DFT results

When antifluorite Mg<sub>2</sub>Pb is calculated with DFT (LDA), the second-order elastic constant C<sub>33</sub> is 73.2 GPa, the second-order elastic constant C<sub>44</sub> is 31.1 GPa and the second-order elastic constant C<sub>66</sub> is 31.1 GPa. In experiments on it, the C44 is 30.9 GPa.
We ran r²SCAN+rVV10 on monazite NdPO<sub>4</sub> and found that its ε(0) is 10.5. As measured, NdPO4 (P21/c) has a static permittivity of 10.3 (ceramic, microwave frequency).
We ran DFT-PBEsol on CaV<sub>2</sub>O<sub>6</sub> (space group C2/m, No. 12) (remark: of the electrons alone, at long wavelengths) and found that its index of refraction (n) is 1.97 and its optical anisotropy Δn is 0.289.
When NaI (space group Fm-3m, No. 225) is calculated with LAK, the a is 6.475 Å. Experimentally, it has a = 6.46 Å (300 K).
We ran r²SCANh on LiFePO4 (space group Pnma) and found that its cell volume per atom is 10.2 A^3/atom. As measured, it has a volume of 10.41 Å³/atom (293 K, diffraction).
When β-RuP4 (space group P-1) is calculated with MS2, the a is 4.721 Å, the lattice parameter b is 7.160 Å, the lattice constant c is 7.524 Å, the α is 111.14 °, the angle between the a and c axes is 90.42 ° and the γ is 100.37 °. Experimentally, RuP4 (P-1) has a = 4.713 Å (diffraction, on the paper's own axes).
We ran r²SCAN+D4 on EuTiO3 (space group Pm-3m) (remark: in its own antiferromagnetic order) and found that its total magnetic moment per atom is 0.00 μB/atom. Measurements on EuTiO3 (I4/mcm) find a saturation moment per atom of 1.386 μB (powder, in a saturating field, 1.3 K, saturation magnetisation above 1.4 T).
When CuH (space group P63mc) is calculated with optB88-vdW, the G<sub>iso</sub> is 31.8 GPa, the isotropic Young's modulus is 86.9 GPa, the orientation-averaged Poisson's ratio is 0.364, the second-order elastic constant C<sub>11</sub> is 150 GPa, the second-order elastic constant C<sub>12</sub> is 86.4 GPa and the second-order elastic constant C<sub>13</sub> is 84.4 GPa.
We ran LAK on Cs<sub>2</sub>MgSn<sub>3</sub>Se<sub>8</sub> (space group P2<sub>1</sub>2<sub>1</sub>2<sub>1</sub>, No. 19) and found that its cell volume per atom is 35.7 A^3/atom. When it is measured, the volume is 33.29 Å³/atom (293 K, diffraction).
When CeRhIn<sub>5</sub> (space group P4/mmm, No. 123) is calculated with B3LYP, the cell volume per atom is 25.1 A^3/atom.
We ran HSE06+D3 on L12 FePd<sub>3</sub> and found that its local spin moment on Fe is 3.81 μB and its local spin moment on Pd is 0.37 μB. Experiment gives FePd3 (Pm-3m) an ordered moment of 2.86 μB (Cu3Au type, for Fe) and an ordered moment of 0.35 μB (AuCu3 type, for Pd).
When KGaSnSe<sub>4</sub> (space group I222, No. 23) is calculated with BLYP, the cell volume per atom is 37.6 A^3/atom.
We ran HSEsol on rock-salt YbS (space group Fm-3m) and found that its compression modulus is 62 GPa. Experiment gives YbS (Fm-3m) a bulk modulus of 72 GPa.
We ran DFT-r2SCAN on Li<sub>2</sub>ZnGe (space group F-43m, No. 216) and found that its E<sub>f</sub> is -0.36 eV atom⁻¹.
When tetragonal LiYF<sub>4</sub> is calculated with DFT-r2SCAN (remark: the highest polar mode's), the ω<sub>TO</sub>(Γ) is 470 cm-1.
When tetragonal Pb<sub>3</sub>O<sub>4</sub> (r2SCAN-optimized structure) is calculated with B3LYP, the calculated E<sub>gap</sub> is 2.50 eV. As measured, it has a band gap of 2.25 eV (red lead).
We ran r²SCAN+D4 on HgSb4S8 (space group C2/c) and found that its E<sub>f</sub> is -0.29 eV atom⁻¹.
We ran revPBE on covellite CuS (space group P6<sub>3</sub>/mmc, No. 194) and found that its E<sub>f</sub> is -0.15 eV atom⁻¹. Experiment gives it a formation enthalpy of -53.1 kJ/mol (covellite, 298.15 K).
When Pt2B (space group P63/mmc) is calculated with DFT-PBEsol, the total magnetic moment per atom is 0.00 μB/atom.
We ran an optimally tuned hybrid with spin-orbit coupling on rock-salt RbCl (space group Fm-3m, No. 225) (r2SCAN+rVV10 optimized structure) and found that its calculated E<sub>gap</sub> is 8.88 eV. Measurements on it find a band gap of 8.2 eV (NaCl type).
When Pb<sub>2</sub>NbO<sub>2</sub>(SeO<sub>3</sub>)<sub>2</sub>Cl (space group P2<sub>1</sub>, No. 4) (r2SCAN-optimized structure) is calculated with QSGW, the calculated E<sub>gap</sub> is 5.00 eV. As measured, Pb2NbO2(SeO3)2Cl (monoclinic) has a band gap of 3.67 eV.
We ran r²SCAN+D4 on chalcopyrite CdGeAs2 (space group I-42d) and found that its longitudinal wave velocity v<sub>l</sub> is 4.35 km s⁻¹, its v<sub>T</sub> is 2.37 km s⁻¹ and its Debye temperature T<sub>D</sub> is 267 K. In experiments on CdGeAs2 (I-42d), the longitudinal speed of sound is 3.78 km/s and the Debye temperature is 257 K (chalcopyrite, 4.2 K, from elastic constants).
We ran SCAN on aragonite-type SrCO<sub>3</sub> and found that its a is 5.933 Å, its lattice parameter b is 5.092 Å and its lattice constant c is 8.397 Å. Experiment gives SrCO3 (Pnma) a = 5.11 Å (oP20, on the paper's own axes).
We ran revTPSS on HgSO<sub>4</sub> (space group Pmn2<sub>1</sub>, No. 31) and found that its cell volume per atom is 13.1 A^3/atom. When it is measured, the volume is 12.59 Å³/atom (diffraction).